{"formula": "GaRhO3", "sg": "Pna21", "xc": "HSE", "calculated energy gap [eV]": 3.22}
{"formula": "AgBr", "sg": "P-3m1", "xc": "HSE06 with spin-orbit coupling", "calculated energy gap [eV]": 2.29, "expt.": "AgBr (phase not stated): band gap = 2.71 eV (4.2 K, indirect, optical absorption)"}
{"formula": "Cs3Nb2Cl15", "sg": "P-1", "xc": "r²SCAN+rVV10", "calculated energy gap [eV]": 2.10}
{"formula": "CaZrF6", "sg": "P42/m, no. 84", "xc": "r²SCAN", "calculated energy gap [eV]": 7.24}
{"formula": "Li2MgGeO4", "sg": "P4122", "xc": "HSE", "calculated energy gap [eV]": 5.81, "expt.": "Li2MgGeO4 (orthorhombic Pmn2_1, Pmn21): band gap = 5.47 eV (powder, 300 K, diffuse reflectance spectroscopy)"}
{"formula": "LiIO2F2", "sg": "Cmcm, no. 63", "case": "start: r²SCAN", "xc": "GW (G0W0 from r²SCAN)", "calculated energy gap [eV]": 6.99}
{"formula": "Na2C2O4", "sg": "I41/amd, no. 141", "xc": "GGA-PBEsol", "calculated energy gap [eV]": 4.24}
{"formula": "PtCd4", "sg": "Im-3m, no. 229", "xc": "r²SCAN", "calculated energy gap [eV]": 0.00}
{"formula": "LiOsAs", "sg": "P4/nmm, no. 129", "xc": "r²SCAN", "calculated energy gap [eV]": 0.00}
{"formula": "LaOsN2", "sg": "P4/mmm, no. 123", "xc": "r²SCAN", "calculated energy gap [eV]": 0.00}
{"formula": "HfB12", "sg": "Fm-3m, no. 225", "xc": "GGA-PBEsol", "calculated energy gap [eV]": 0.00}
{"formula": "Ca3SnN", "sg": "Pnma, no. 62", "xc": "r²SCAN+rVV10", "calculated energy gap [eV]": 0.00}
{"formula": "LiBePdBr5", "sg": "P21/m", "xc": "HSE", "calculated energy gap [eV]": 1.95}
{"formula": "Fe3Se2S4", "sg": "P21/c", "xc": "HSE", "calculated energy gap [eV]": 1.99}
{"formula": "Tl2SrO2", "sg": "P-3m1, no. 164", "xc": "HSE", "calculated energy gap [eV]": 2.49}
{"formula": "BeHI", "sg": "Pna21, no. 33", "xc": "r²SCAN+rVV10", "calculated energy gap [eV]": 4.33}